Calculated properties

Compound & Symmetry & System & expt. & Method & Remark & Calculated energy gap [eV] \\
\hline
InAuTi & F-43m, #216 & - & - & GW (G0W0@r2SCAN) & - & 0.5 \\
monoclinic perovskite lanthanum vanadite & - & - & LaVO3 (perovskite, Pnma): optical gap 1.0 eV (approximate value) & r2SCAN+U & - & 1.4 \\
InCeSr2S5 & Cmc21, #36 & - & - & HSE06 & - & 2.5 \\
ZnSrIO6 & P312, #149 & - & - & HSE06 & - & 0.4 \\
low-temperature argyrodite SnAg8Se6 & - & with r2SCAN cell and atomic positions & optical gap 0.83 eV (β', 295 K, absorption edge) & evGW0 & it relaxed far from the starting structure & 1.0 \\
Ni3Ba2O8 & C2/m, #12 & - & - & GW (G0W0@r2SCAN) & - & 1.6 \\
V4Ba2Te3O18 & C2/c, #15 & with r2SCAN cell and atomic positions & - & evGW0 & - & 5.2 \\
ferberite (iron tungstate) & - & based on the r²SCAN + U crystal structure & - & B3LYP & - & 2.5 \\
Mo2Ba3LiO9 & P-3m1, #164 & - & - & HSE06 & - & 0.1 \\
SrCa2RhO5 & Immm & - & - & HSE06 & - & 1.6 \\
Ba2BiF8 & Imm2 & - & - & HSE06 & - & 1.5 \\
rhombohedral Ni7Y2 & - & - & band gap 0 eV (a metal, no gap) & r2SCAN & - & 0.0 \\
BiCeNa2Se4 & P2/m, #10 & - & - & HSE06 & - & 2.2 \\
CuY3O6 & P-1, #2 & - & - & GW (G0W0@r2SCAN) & - & 2.5 \\
rhombohedral bismuth selenide & - & - & band gap 0.27 eV (tetradymite, 298 K) & HSE06 & - & 1.2 \\
Ba6GeP2 & C2/m, #12 & - & - & HSE06 & - & 0.5 \\
CsNiNp2S4 & Cmcm & - & - & HSE06 & - & 0.6 \\
AuGeAs & C2, #5 & - & - & GW (G0W0@HSE06) & - & 0.5 \\
Pu3CrNa3S8 & R-3m, #166 & - & - & HSE06 & - & 0.5 \\
Pt4SrAs6 & C2/c, #15 & - & - & GW (G0W0@HSE06) & - & 0.5 \\
PtBaIO6 & P312, #149 & - & - & HSE06 & - & 1.3 \\
Cu2InF8 & I422 & - & - & HSE06 & - & 0.2 \\
NiMoAsO & Pmmn, #59 & - & - & HSE06 & - & 0.0 \\
Sr4SbSe2 & Cmcm, #63 & - & - & HSE06 & - & 0.6 \\
sulvanite Cu3NbSe4 & P-43m & on the r2SCAN structure & band gap 2.14 eV (powder, optical absorption) & G0W0@HSE06 & - & 2.5 \\
AgSc6C4 & Cmcm, #63 & - & - & r2SCAN & - & 0.0 \\
Nb2LaSrO8 & I-4, #82 & - & - & HSE06 & - & 0.1 \\
Tl2Cu2SnS4 & Ibam & on the r2SCAN structure & band gap 1.4 eV (powder) & G0W0@PBE & - & 1.1 \\
Ba2.688Sr0.312GeO & Pnma, #62 & chemically disordered alloy & - & HSE06 & - & 0.6 \\
FrCm2F8 & C2/m, #12 & - & - & HSE06 & - & 0.1 \\
MgMnAsO6 & P-31c & - & - & HSE06 & - & 0.2 \\
delafossite silver chromite & - & - & band gap 1.68 eV & HSE06 & - & 3.1 \\